[HSE06] orthoferrite SmFeO3 [Pnma] (remark: 4f levels left out): computed smallest valence-to-conduction band separation at the same k-point = 3.62 eV; vs expt.: optical gap 2.06 eV
[QSGW] SnO [Pca2_1]: computed VBM–CBM gap = 3.4 eV; vs expt.: SnO (P4/nmm): band gap 0.7 eV (indirect, optical absorption)
[r²SCAN+rVV10] Y2AsI2 [P-3m1]: net magnetization = 0.0 μ_B/atom
[PBE] KNaZnTe2 [C2/m]: bulk elastic modulus = 18 GPa
[r²SCAN+rVV10] K3SeS2 [Immm]: crystallographic density Dx = 2.17 g cm⁻³, formation energy with respect to competing phases = 36 meV/atom, crystal binding energy relative to isolated atoms = 3.02 eV per atom
[r2SCAN] Si2As2Te [Cc]: volume = 25 Å3/atom
[r2SCAN] Li2Ni3Cu3 [R32]: E_form = 0.1 eV per atom
[HSE06] LiAlSe2 [Pmc2_1]: net magnetization = 0.0 μ_B/atom
[PBEsol] CaMgNi4 [F-43m]: E_form = -0.2 eV per atom
[DD-RSH-CAM with spin-orbit coupling] Ba(N3)2 [I422]: computed VBM–CBM gap = 7.2 eV
[a fit to the RPA's screening (on r²SCAN's bands)] SnSe [R3m]: range-separation parameter of the model dielectric function = 1.22 Å⁻¹
[r2SCAN] BaMgBeF6 [F-43m]: crystallographic density Dx = 4.24 g cm⁻³, formation energy with respect to competing phases = 214 meV/atom, crystal binding energy relative to isolated atoms = 5.12 eV per atom
[r2SCAN] hexagonal Mg2Ni: crystallographic density Dx = 3.55 g cm⁻³, formation energy with respect to competing phases = -32 meV/atom, crystal binding energy relative to isolated atoms = 2.81 eV per atom, density of states at the Fermi level = 0.47 per eV per atom; vs expt.: density 3.43 g/cm³ (hexagonal, calculated from unit cell)
[r2SCAN] Mn5P2Se2 [Pccm]: E_form = -0.7 eV per atom
[r2SCAN] YHg [Pm-3m], (111) surface: WF = 3.4 eV
[PBE] ZrB [Pnma]: net magnetization = 0.0 μ_B/atom
[the RPA on formation and cohesion (on PBEsol's orbitals)] Pd2AuHg [Fm-3m]: cohesive energy in the random-phase approximation = 2.88 eV per atom, RPA-calculated E_form = -0.22 eV per atom
[HSEsol] K3AgCl6 [P2_1/c]: net magnetization = 0.0 μ_B/atom
[r²SCAN+U with independent particles and r²SCAN+U's gap, at long wavelengths] Cr3VO6 [R3], gap: own, wavelength: 589, thickness: 500: static refractive index in the independent-particle approximation = 2.49, long-wavelength birefringence in the independent-particle approximation = 0.029
[r²SCAN+U] K2MnO4 [Cmcm] (remark: the magnetic order is undecided): maximum local magnetic moment = 0.82 Bohr magnetons, saturation magnetization = 0.09 T, magnetic energy difference ΔE = E_other − EFM (lowest-energy other order) = 0.0 meV per magnetic atom
[PBE] La3Mg4Ag2 [P-6]: bulk elastic modulus = 41 GPa
[r2SCAN] Nb3Se4 [P63/m]: volume = 22 Å3/atom; vs expt.: volume 21.48 Å³/atom (diffraction)
[r²SCAN+rVV10] K2C7N10 [P1]: net magnetization = 0.0 μ_B/atom
[HSEsol] Rb2SnI6 [Fm-3m]: E_form = -1.0 eV per atom